First-principles data

## VRu5Ir2(011) surface in Amm2
DFT-r2SCAN results
surface energy: 3.06 J m⁻²

## potassium oxalate(011) surface in Pbam
r²SCAN+rVV10 results
surface energy: 0.37 J m⁻²

## Sc2CrO6 in I-42m
DFT-HSE06 results
computed band-gap energy: 3.34 eV

## Na2Al2O(BO3)2 in P-31c
DFT-r2SCAN results
volumetric mass density: 2.53 g/cm^3
E_compound − E_competing phases: 11 meV per atom
cohesive energy: 5.97 eV atom⁻¹
lab value: density 2.532 g/cm³ (trigonal, powder, calculated from X-ray cell, X-ray Rietveld refinement)

## orthorhombic lanthanum yttrium oxide, site: Y
an estimate of Ce³⁺'s light (PBEsol ΔSCF and a learned potential's force constants, scaled to measurement) results
est. Ce(III) 5d-to-4f transition energy in emission: 2.41 eV

## MnAl2Ge in Cmcm
DFT-r2SCAN results
maximum local magnetic moment: 1.91 μ_B
volume magnetization μ0M: 0.00 T
absolute spin polarisation at the Fermi level: 0.00 %
magnetic energy difference ΔE = E_other − EFM (lowest-energy other order): -146 meV per magnetic atom

## Al2Te2S in C222_1
r²SCAN+rVV10 results
net magnetic moment μ: 0.00 μB/atom

## FePtAl2(111) surface in P4/mmm, slab: large
learned potential, on a structure that it relaxed and DFT didn't results
MLIP adsorption energy of O (MLIP-relaxed structure, no DFT relaxation): -1.36 eV

## 4H-Ag in P63/mmc
r²SCAN+rVV10 results
heat of formation: 0.00 eV atom⁻¹

## PtZr8P4Se8 in R-3m
DFT-r2SCAN results
volumetric mass density: 6.20 g/cm^3
E_compound − E_competing phases: 83 meV per atom
cohesive energy: 5.50 eV atom⁻¹
DOS at the Fermi level: 0.38 per eV per atom

## CsTi6Sb8 in P6/mmm
r²SCAN+rVV10 results
area-weighted mean surface energy from the Wulff construction: 0.56 J m⁻²
relative area of the most exposed facet family in the Wulff construction: 59 %
flatness of the crystal's equilibrium form: 3.18
elongation of the Wulff shape: 1
sphericity of the equilibrium crystal shape: 0.75
formation energy at a particle size of 5 nm: -0.388 eV atom⁻¹

## alpha-LiGaO2 in R-3m
r²SCAN+rVV10 results
heat of formation: -2.23 eV atom⁻¹

## PrBr2Cl in P21/m
r²SCAN+rVV10 results
electron band mass: 1.29 m_0

## ZnInAsTe in R3m
DFT-HSE06 results
computed band-gap energy: 1.02 eV

## CePt8 in R32
DFT-r2SCAN results
volumetric mass density: 18.28 g/cm^3
E_compound − E_competing phases: 58 meV per atom
cohesive energy: 5.96 eV atom⁻¹
DOS at the Fermi level: 0.89 per eV per atom

## Ba3Ga2O6 in I4/mmm
DFT-HSE06 results
computed band-gap energy: 2.42 eV